[B3LYP] Fe4O5 (Cmcm) (remark: perhaps far from converged in the k-mesh): elastic stiffness c33 = 244 GPa, elastic stiffness c44 = 73.5 GPa, elastic stiffness c66 = 65.6 GPa
[PBE+D3] KTP-type thallium titanyl phosphate (remark: D3 may have made this false): high-frequency relative permittivity = 4.49
[PBE+U] 1T-vanadium diselenide (remark: without LO-TO splitting): maximum zone-center phonon frequency (no LO-TO splitting) = 283 cm-1
[PET-MAD (a learned potential that was trained on r2SCAN), at its own relaxed structure and not DFT's] D023 hafnium trialuminide: E_f = -0.4 eV per atom [expt.: formation enthalpy -148 kJ/mol (give or take 0.021, at 300 K, by direct drop calorimetry)]
[r2SCANh] CsCdAuS2 (Cmme): calculated direct gap Eg^dir = 3.50 eV
[optB86b-vdW] gamma-tungstic oxide: unit-cell edge length a = 7.450 Å, lattice parameter b = 7.405 Å, unit-cell edge length c = 10.502 Å, crystallographic angle β = 133.65 degrees [expt.: a = 7.297, b = 7.528, c = 7.68 Å (monoclinic, powder, P21/n setting, XRD Rietveld refinement, on the paper's own axes)]
[PBE+D3] PbHfO3 (Pbam): high-frequency relative permittivity = 6.08
[rev-vdW-DF2] K2Ce(PO4)2 (I41/amd): unit-cell edge length a = 6.884 Å, unit-cell edge length c = 17.735 Å [expt.: a = 7.032, c = 16.68 Å (diffraction)]
[optB88-vdW] CeMoO4Cl (Pc): unit-cell edge length a = 9.618 Å, lattice parameter b = 5.863 Å, unit-cell edge length c = 7.743 Å, crystallographic angle β = 90.06 degrees
[r2SCANh] CsYTe3O8 (R-3): calculated energy band gap = 4.6 eV
[B3LYP] K3Nb2AsSe11 (Cc) (remark: it relaxed far from the starting structure): calculated direct gap Eg^dir = 2.49 eV
[revPBE+D3] spinel silver(I) molybdate (remark: D3 may have made this false): calculated energy band gap = 2.1 eV [expt.: optical gap 3.38 eV (the highest of five samples, the lowest being 3.30 eV, at an unstated temperature, by diffuse reflectance, on a powder)]
[LAK] α-uranium disilicide: E_f = -0.5 eV per atom [expt.: formation enthalpy -129.7 kJ/mol (tetragonal, 298 K)]
[r²SCAN] tetragonal Heusler Rh2FeSn: unit-cell edge length a = 4.134 Å, unit-cell edge length c = 6.990 Å [expt.: a = 4.15, c = 6.91 Å]
[SCAN] jadarite (NaLiHSiB3O8): calculated direct gap Eg^dir = 5.99 eV
[DFT-LDA] scheelite-type barium molybdate: unit-cell edge length a = 5.515 Å, unit-cell edge length c = 12.362 Å [expt.: a = 5.581, c = 12.819 Å (tetragonal, ball-milled 30 min at 850 rpm, 27 nm crystallites, powder XRD)]
[vdW-DF-cx] HoIr (Pm-3m): E_f = -0.9 eV per atom [expt.: formation enthalpy -161 kJ/mol (298 K, high temperature calorimetry)]
[RPBE] Sr5Nb4O15 (P-3c1): high-frequency relative permittivity = 4.76
[r2SCAN0] CsAg5Te3 (P42/mnm): unit-cell edge length a = 14.826 Å, unit-cell edge length c = 4.619 Å [expt.: a = 14.67, c = 4.6 Å]
[PBE+D3] B2 LuIr: volume per atom = 18 A^3/atom [expt.: volume 18.46 Å³/atom (diffraction)]
[optB88-vdW] cubic perovskite cesium calcium chloride: E_f = -2.6 eV per atom
[evGW0] beta-strontium cyanamide, r2SCAN-optimized structure: calculated energy band gap = 5.8 eV
[r2SCAN+rVV10] Ca3Fe2Si3O12 (Ia-3d): B0 = 159 GPa [expt.: bulk modulus 159 GPa (garnet, 300 K, natural sample, K' fixed at 4, high-pressure compression)]
[r2SCAN+D4] LuNiSi3 (Cmmm): longitudinal sound speed = 6.22 km s⁻¹, S-wave velocity VS = 3.74 km s⁻¹, θD = 492 K
[HSE] Ag2In2GeSe6 (Cc): calculated direct gap Eg^dir = 1.49 eV [expt.: optical gap 1.59 eV (single crystal, 200 K)]
[OFR2] Cr (Im-3m): longitudinal sound speed = 6.78 km s⁻¹, S-wave velocity VS = 4.31 km s⁻¹, θD = 615 K [expt.: longitudinal speed of sound 6608 m/s, or 6.608 km/s (293 K), transverse speed of sound 3980 m/s (A2 (bcc), 323 K), Debye temperature 630 K (bcc)]
[SCAN] cubic disodium tungstate: volume per atom = 13 A^3/atom [expt.: volume 13.59 Å³/atom (298 K, diffraction)]
[GGA-PBE] rhombohedral LN (R3c): unit-cell edge length a = 5.190 Å, unit-cell edge length c = 14.015 Å [expt.: a = 5.148, c = 13.863 Å (single crystal, congruent composition)]
[PET-MAD (a learned potential that was trained on r2SCAN), at its own relaxed structure and not DFT's] bismuthinite (Bi2S3) (Pnma): E_f = -0.4 eV per atom [expt.: formation enthalpy -34.2 kcal/mol (bismuthinite)]
[revPBE+D3] YNiSi3 (Cmmm): longitudinal sound speed = 7.30 km s⁻¹, S-wave velocity VS = 4.41 km s⁻¹, θD = 581 K [expt.: Debye temperature 466 K (orthorhombic Cmmm, single crystal, calorimetric, thermal relaxation calorimetry)]
[LAK] C14 LaOs2 (remark: in its own antiferromagnetic order): net magnetic moment μ = 0.0 μ_B/atom
[PBE0] Bi3(TeO6)(BO3) (P63): volume per atom = 14 A^3/atom [expt.: volume 13.97 Å³/atom (293 K, diffraction)]